How well do first-principles methods describe VRh3 (Pm-3m)?

Lattice constant a: calculated: DFT-PBEsol 3.755 Å; DFT-r2SCAN 3.774 Å | lab: 3.784 Å (diffraction)
Volume: calculated: CHGNet 0.3.0 (machine-learned potential) 13.91 Å³/atom; DFT (LDA) 12.99 Å³/atom; DFT-HSE06 13.21 Å³/atom; DFT-r2SCAN 13.44 Å³/atom; HSE12 13.12 Å³/atom; AM05 13.27 Å³/atom; r²SCAN+rVV10 13.32 Å³/atom; PET-OMat-S (machine-learned potential) 13.72 Å³/atom; MS1 13.37 Å³/atom; DFT-PBEsol 13.24 Å³/atom; MS-PBEl 13.42 Å³/atom; HISS 13.07 Å³/atom; PET-MAD-S 1.6 (machine-learned potential) 13.42 Å³/atom; SG4 13.25 Å³/atom | lab: 13.55 Å³/atom (diffraction); 13.66 Å³/atom (diffraction)